According to rigid-ion Morse (force field), rutile-type O₂Zr (biaxially strained by +2.4% in the (001) plane) (remark: without LO-TO splitting) has a top optical phonon of 867 cm⁻¹. In experiments on unstrained O2Zr (monoclinic, P21/c), the highest zone-centre phonon is 753 cm⁻¹ (powder, Raman spectroscopy).